When ZrNF (zirconium nitride fluoride) (F4̄3m) (+0.5% strain applied along the [001] axis) is calculated with GGA-PBE, the calculated band gap Eg is 3.20 eV. Experimentally, unstrained LiNbO3 (R3c) has an optical gap of 3.8 eV (single crystal, approximate, absorption edge at 330 nm). We ran GGA-PBEsol on LiNbO₃ (LN) (Pna2₁) ((001) in-plane biaxial strain of +2.4%, no out-of-plane cell relaxation) and found that its calculated band gap Eg is 2.94 eV. We ran GGA-PBEsol on TaVSe₅ (tantalum vanadium selenide) (Pm) (under 1 GPa) and found that its calculated band gap Eg is 0.00 eV. We ran PBE0@PBE on Ge₂SnSiO₈ (Immm) (biaxially strained by -0.8% in the (010) plane) and found that its calculated band gap Eg is 4.75 eV. Experiment gives YTaO4 (phase not stated) an optical gap of 5.1 eV (undoped, absorption and luminescence spectra). When YTaO₄ (yttrium tantalate) (I4̄m2) is calculated with r²SCAN, the calculated band gap Eg is 3.02 eV. Experiment gives unstrained CsMgCl3 (P63/mmc) a band gap of 8.5 eV. We ran LDA on hexagonal CsMgCl3 (P63/mmc) (+0.75% uniaxial strain along [0001]) and found that its calculated band gap Eg is 5.02 eV. When AgCuAu (I4mm) (on the lattice of AgCuIn) is calculated with GGA-PBEsol, the calculated band gap Eg is 0.00 eV. When TiMo₂NbS₈ (titanium molybdenum niobium sulfide) (P3m1) (-1% strain applied along the [11̄00] axis) is calculated with r2SCAN+rVV10, the calculated band gap Eg is 0.00 eV.